Computed values

1. CuO (P4<sub>2</sub>/mmc): PET-OMAD-S (machine-learned potential) (remark: without LO-TO splitting) highest zone-center phonon 528 cm⁻¹; vs observed: CuO (monoclinic (tenorite), C2/c): highest zone-centre phonon 625 cm⁻¹ (powder, 300 K, Raman spectroscopy)